Simulation summary

Q: What does vdW-DF2 give for Ti$_{2}$Fe$_{3}$As$_{2}$ (R3m)?
A: The modulus of rigidity (Hill average) is 75.59 GPa, the aggregate Young's modulus Y (VRH) is 194.4 GPa, the C11 is 259.6 GPa and the C12 is 99.45 GPa.

Q: What does HSE06 give for ZnSb$_{2}$ (P4$_{3}$2$_{1}$2)?
A: The V/N is 31.5 Å³/atom.

Task: estimate the MACE-MPA-0 (machine-learned potential) result for the Bi$_{Ge}$ defect in Ti$_{4}$Co$_{7}$Ge$_{6}$ (Im$\bar{3}$m) (substituted fraction x = 1/12).
Answer: substitution energy 2.05 eV

Task: estimate the PBEsol result for a neutral Sc vacancy in MgScAlO4 (Imma) (28-atom cell).
Answer: calculated largest E$_{g}$ near the Fermi energy 3.356 eV and calculated HOMO-LUMO gap 0.000 eV

Q: What does AM05 give for Li$_{3}$PdGa$_{2}$Al$_{3}$ (P$\bar{6}$2m)?
A: The D(E) averaged from about 0.4 eV below to about 0.4 eV above E$_{F}$ is 0.294 states/eV per atom.

Q: What does r²SCAN give for the Bi$_{Se}$ defect (site 1 of 4) in 6R-TaSe$_{2}$ (substituted fraction x = 1/16) (remark: doubtful: the cells may differ in a second way, such as a distortion that only some of them made, so their differences needn't come from the stated change)?
A: The D(E) averaged from about 0.4 eV below to about 0.4 eV above E$_{F}$ is 0.518 states/eV per atom.

Task: estimate the r²SCAN+rVV10 result for the Cd$_{Ag}$ defect in AgAlSe$_{2}$ (P$\bar{4}$m2) (substituted fraction x = 1/8).
Answer: substitution energy 0.73 eV

Q: What does HSE06 give for Cs2PbGeBr6 (I4/mmm)?
A: The calculated largest E$_{g}$ near the Fermi energy is 1.704 eV and the calculated HOMO-LUMO gap is 1.704 eV.

Q: What does vdW-DF2 give for the I$_{Br}^{0}$ defect (5-fold site) in Rb$_{2}$MoBr$_{5}$I (I4mm) (36-atom supercell, referenced to the pure elements) (remark: doubtful: it includes the strain energy of another functional's geometry)?
A: The E$_{form}$ is 0.48 eV.

Task: estimate the r²SCAN result for the V$_{Ti}^{0}$ defect in MgHfTi$_{2}$O$_{7}$ (C2) (33-site supercell).
Answer: net μ$_{spin}$ per cell 4 μB and largest atomic spin magnetic moment 0.998 μB

Task: estimate the LDA result for I substituting for Te (site 1 of 4) in Hf3S2Te4 (P3m1) (1 in 16) (remark: doubtful: it includes the strain energy of another functional's geometry).
Answer: substitution energy -0.78 eV

Q: What does PBEsol give for the (010) face of Cs$_{2}$GeSeTe (P2$_{1}$/m) (t$_{film}$ = 8.8 Å)?
A: The calculated band gap is 0.93 eV.

Q: What does HSE12s give for the Ni$_{In}$ defect in InGaO$_{3}$ II (substituted fraction x = 1/6) (remark: doubtful: the run may have ended in a false, metastable or unconverged electronic or spin state)?
A: The calculated largest E$_{g}$ near the Fermi energy is 1.935 eV and the calculated HOMO-LUMO gap is 1.135 eV.
In experiments on undoped InGaO3 (β-Ga2O3 type, C2/m), the band gap is 3.3 eV (approximate).

Q: What does HISS give for a (001) surface slab of Nb$_{2}$Cu (roughly 9 Å in thickness, outermost Nb sites occupied by Cr)?
A: The D(E) averaged from about 0.2 eV below to about 0.2 eV above E$_{F}$ is 0.444 states/eV per atom, the spin polarization ratio near the Fermi energy is 16.88 % and the largest atomic spin magnetic moment is 3.529 μB.

Task: estimate the HSE06+D3(BJ) result for the V$_{Se}^{0}$ defect (site 1 of 6) in Hf$_{5}$S$_{2}$Se$_{6}$Te$_{2}$ (P3m1) (45-atom supercell, referenced to the pure elements) (remark: doubtful: it includes the strain energy of another functional's geometry).
Answer: E$_{form}$ 4.59 eV

Q: What does PET-OMat-S (machine-learned potential) give for Sc$_{6}$Zr$_{2}$Ag (P$\bar{6}$2m)?
A: The B$_{0}$ is 64 GPa.

Task: estimate the SevenNet-0 (machine-learned potential) result for the V$_{Sc}^{0}$ defect in Sc$_{3}$Ir$_{2}$In$_{3}$ (P$\bar{6}$2m) (24-atom supercell, referenced to the pure elements).
Answer: E$_{form}$ 2.63 eV

Task: estimate the r²SCAN result for a (001) film of YFe4Sn6 (about 9 Å thick (on the ordered crystal's own axes), with Pb for the outermost Sn).
Answer: D(E) averaged from about 0.2 eV below to about 0.2 eV above E$_{F}$ 0.594 states/eV per atom, spin polarization ratio near the Fermi energy -41.48 % and largest atomic spin magnetic moment 2.620 μB

Task: estimate the SOGGA result for the Vac$_{V}^{0}$ defect (site 1 of 5) in V$_{11}$Ir (C2/m) (24-atom host supercell, V-rich regime) (remark: doubtful: it includes the strain energy of another functional's geometry).
Answer: E$_{form}$ 3.05 eV

Q: What does r²SCAN-L give for Pb substituting for As in Pd3As (P1) (1 in 8) (remark: doubtful: it includes the strain energy of another functional's geometry)?
A: The substitution energy is 0.81 eV.

Q: What does rVV10 give for 1T-VS$_{2}$?
A: The a is 3.243 Å, the unit cell dimension c is 5.816 Å, the theoretical density is 3.607 g/cm³, the mean nearest-neighbour distance is 2.374 Å and the average nearest-neighbor distance around S (CN = 3) is 2.374 Å.
Measurements on VS2 (P-3m1) find a = 3.231, c = 5.709 Å (powder, 5 K, synchrotron X-ray diffraction).

Q: What does r²SCAN give for the P$_{Se}$ defect in Th3P4-type La$_{3}$Se$_{4}$ (12.5% P doping)?
A: The D(E) averaged from about 0.4 eV below to about 0.4 eV above E$_{F}$ is 0.570 states/eV per atom.

Q: What does r²SCAN give for the V$_{Au}^{0}$ defect in BaAu$_{3}$Si (R3) (35-atom supercell, referenced to the pure elements) (remark: doubtful: it includes the strain energy of another functional's geometry)?
A: The E$_{form}$ is 0.45 eV.

Task: estimate the r²SCAN result for the (110) surface of Ru2Al3 (I4/mmm) (6.5 Å film).
Answer: surface energy σ 2.21 J/m^2

Q: What does r²SCAN+D3(BJ) give for NbSe$_{2}$ (P6$_{3}$/mmc)?
A: The D(E) averaged from about 0.4 eV below to about 0.4 eV above E$_{F}$ is 0.603 states/eV per atom.

Task: estimate the PBEsol result for the (100) face of YZnSn$_{2}$ (P4/nmm) (t$_{film}$ = 4.3 Å).
Answer: surface energy σ 1.01 J/m^2

Q: What does PBEsol give for the O$_{i}^{0}$ defect in Cs$_{2}$Ag$_{2}$ZrS$_{3}$Se (P1) (36-atom supercell, referenced to the pure elements)?
A: The E$_{form}$ is -1.12 eV.

Q: What does PET-OMat-S (machine-learned potential) give for NbCo$_{2}$Ni$_{2}$Ag (Imm2)?
A: The V/N is 12.8 Å³/atom.

Task: estimate the r²SCAN result for Co2WSiGe (Cmcm).
Answer: calculated band gap 0.00 eV

Q: What does PBEsol give for the Cd$_{Zn}$ defect in CoPdZnO$_{4}$ (Imma) (substituted fraction x = 1/4)?
A: The D(E) averaged from about 0.4 eV below to about 0.4 eV above E$_{F}$ is 0.343 states/eV per atom, the spin polarization ratio near the Fermi energy is -16.70 %, the net μ$_{spin}$ per cell is 0.218 μB and the largest atomic spin magnetic moment is 0.311 μB.

Q: What does r²SCAN+D4 give for the Cu$_{i}^{0}$ defect in In$_{6}$NPAs$_{4}$ (Pm) (24-atom supercell, referenced to the pure elements)?
A: The E$_{form}$ is 1.08 eV.

Task: estimate the PBEsol+SOC result for the Co$_{Ge}$ defect in ilmenite-type ZnGeO$_{3}$ (R$\bar{3}$) (substituted fraction x = 1/8).
Answer: net μ$_{spin}$ per cell 0.983 μB, largest atomic spin magnetic moment 0.710 μB and highest atom-resolved orbital moment m$_{L}$ in absolute value 0.012 μB